Computed values

PBEsol run on InNbO2 in R-3m finished: mean atomic volume = 14.3 Å^3/atom
PET-OMat-S (machine-learned potential) run on AlWCo6 in P-6m2 finished: mean atomic volume = 11.4 Å^3/atom
CHGNet 0.3.0 (machine-learned potential) run on HfTaTi2O8 in Pmmm, (001)-plane biaxial strain: -0.5% finished: mean atomic volume = 11.6 Å^3/atom
PBE run on Li2TaNbO6 in C2, uniaxially strained by +1% along [010] finished: mean atomic volume = 12.6 Å^3/atom
PBEsol run on Li2Pt5Zn5 in Cmm2, (001)-plane biaxial strain: -0.5% finished: mean atomic volume = 16.3 Å^3/atom
PBEsol run on GeTeO4 in Cmmm, pressure: 15 GPa finished: mean atomic volume = 11.1 Å^3/atom
MACE-MPA-0 (machine-learned potential) run on In2PSb in P3m1 finished: mean atomic volume = 31.2 Å^3/atom
PBE+D3(BJ) run on 2H-WSSe in P63mc finished: mean atomic volume = 18.5 Å^3/atom
PBEsol run on zinc-blende GaP in F-43m, -2% biaxial strain in the (110) plane finished: mean atomic volume = 19.5 Å^3/atom [lab value: unstrained GaP (F-43m): volume = 20.24 Å³/atom (diffraction)]
PET-MAD-S 1.6 (machine-learned potential) run on Ge3SnSe2Te2 in Pmmm finished: mean atomic volume = 25.9 Å^3/atom
r2SCAN+rVV10 run on MgCdHgS3 in P3m1 finished: mean atomic volume = 24.4 Å^3/atom
rev-vdW-DF2 run on HgSbNI2 in Amm2 finished: mean atomic volume = 33.3 Å^3/atom
r2SCAN run on W3Ge2Si4 in Cm, (100)-plane biaxial strain: +2.25% finished: mean atomic volume = 14.5 Å^3/atom
PET-MAD-S 1.6 (machine-learned potential) run on Sn2NbTiO6 in I4mm finished: mean atomic volume = 13.3 Å^3/atom
SevenNet-l3i5 (machine-learned potential) run on WMoO6 in P21/m finished: mean atomic volume = 14.6 Å^3/atom
PET-OMat-S (machine-learned potential) run on rutile germanium dioxide in P42/mnm, (001)-plane biaxial strain: -2% finished: mean atomic volume = 9.5 Å^3/atom [lab value: unstrained GeO2 (P42/mnm): volume = 9.23 Å³/atom (diffraction)]
PBEsol run on cubic barium titanate in Pm-3m finished: mean atomic volume = 12.5 Å^3/atom [lab value: volume = 12.86 Å³/atom (diffraction)]
PBEsol run on rock-salt barium oxide in Fm-3m, pressure: 4 GPa finished: mean atomic volume = 20.1 Å^3/atom
EAM (force field) run on MgPb in Pmma, uniaxially strained by +2% along [010] (remark: doubtful: it relaxed to a cell whose proportions differ from the given one's by over 8%) finished: mean atomic volume = 25.8 Å^3/atom
PET-OMAD-S (machine-learned potential) run on ZrPtSi in P4222, uniaxially strained by -0.5% along [100] finished: mean atomic volume = 18.9 Å^3/atom [lab value: unstrained ZrPtSi (Pnma): volume = 16.17 Å³/atom (295 K, diffraction)]
vdW-DF-C09 run on manganese(II) bromide (MnBr2) in P42/mnm (remark: not the ground state) finished: mean atomic volume = 25.5 Å^3/atom
revPBE run on gallium arsenide (GaAs), (001)-plane biaxial strain: +3% finished: mean atomic volume = 25.3 Å^3/atom [lab value: unstrained GaAs (F-43m): volume = 22.59 Å³/atom (diffraction)]
LDA run on SnPbSeTe in Pmm2 finished: mean atomic volume = 29.5 Å^3/atom
r2SCAN run on perovskite-type Mn4C (remark: doubtful) finished: mean atomic volume = 13.0 Å^3/atom